How well do first-principles methods describe Lu4Zn5Ge6 (Cmc21)?

Volume. Measurements give 19.25 Å³/atom (diffraction). Calculations give 18.97 Å³/atom with r²SCAN.